Compound & Symmetry & Case & Functional & Calculated bandgap energy [eV] & lab value \\
\hline
SrTa₂O₆ & P-31m, No. 162 & (11-20) face, film thickness 7.9 Å & hybrid DFT (HSE06) & 5.9 & bulk SrTa2O6 (Pnma): band gap = 4.4 eV (powder, diffuse-reflection absorption spectroscopy) \\
HfRhAl & Pnma, No. 62 & - & r2SCAN-L & 0.0 & - \\